Calculations on cubic ZnInGe (space group #216) with LDA (remark: without LO-TO splitting) yield a highest zone-center phonon frequency of 144 cm-1.
Calculations on tetragonal ordered Zr₀.₅Hf₀.₅O₂ (space group #123) (cell parameters taken from ZrTiO₄) with PBE yield a mean distance to the nearest neighbour of 2.156 Å and a mean distance from the Hf site to its 8 nearest neighbours of 2.155 Å.
In experiments on MgGeO3 (Pbca) at ambient pressure, the optical gap is 5.68 eV (polycrystal, 295 K, diffuse reflectance). With LDA, we obtain for tetragonal MgGeO₃ (space group #99) (pressure: 1 GPa) a calculated smallest direct gap of 2.391 eV.
Calculations on tetragonal NaAlSi (space group #129) ((001) in-plane biaxial strain of +2.25%, no out-of-plane cell relaxation) with LDA yield a lowest optical phonon at the zone centre (negative if imaginary) of 113.6 cm⁻¹.
In experiments on unstrained NbC (B1, Fm-3m), the shear modulus is 188 GPa (300 K). In experiments on unstrained NbC (cubic, Fm-3m), the Young's modulus is 500 GPa (300 to 700 K) and the Poisson's ratio is 0.22 (293 K). With MACE-MPA-0 (machine-learned potential), we obtain for NbC (space group Fm-3m) (on the lattice of VC) a shear modulus (Hill average) of 298.5 GPa, a Young's modulus (Hill average) of 781.2 GPa, an elastic constant C11 of 1418 GPa, an elastic constant C12 of 310.5 GPa, an elastic constant C44 of 192.3 GPa and a Poisson's ratio (Hill average) of 0.308.
With MACE-MPA-0 (machine-learned potential), we obtain for tetragonal LiLaZn₄Ge₄ (space group #99) a lowest optical phonon at the zone centre (negative if imaginary) of -30.30 cm⁻¹.
With LDA, we obtain for a sheet of SnSe (+2% biaxial strain in its plane) an energy relative to the unstrained cell of 7.142 meV/atom and a mean in-plane stress, positive in tension of 1.198 N/m.
With PBEsol, we obtain for tetragonal TaTiO₄ (space group #113) a density of 7.268 g/cm³, a mean distance to the nearest neighbour of 1.986 Å, a lattice constant a of 4.721 Å, a lattice constant c of 6.002 Å and a mean distance from the Ti site to its 6 nearest neighbours of 2.014 Å.
With PBE, we obtain for L12 Pt₃Ga (space group #221) (remark: doubtful) a density of states within about 0.2 eV of the Fermi level of 0.633 states/eV per atom.
With rigid-ion Morse (force field), we obtain for rhombohedral Zn₂SnGeO₆ (space group #146) ((101̄0) in-plane biaxial strain of +3%, no out-of-plane cell relaxation) an energy relative to the unstrained cell of 26.10 meV/atom and a mean in-plane stress, positive in tension of 12.65 GPa.
With PBE, we obtain for trigonal RuRhCo₈ (space group #156) (+2% [112̄0] uniaxial strain, lateral dimensions fixed) a mean distance to the nearest neighbour of 2.498 Å, a shortest distance from Rh to its first shell of neighbours of 2.584 Å and a longest distance from Rh to its first shell of neighbours of 2.622 Å.
Calculations on rhombohedral ordered AlAs₀.₇₅Sb₀.₂₅ (space group #160) (biaxially strained by +2% in the (0001) plane) with r2SCAN yield a calculated band gap of 0.97 eV.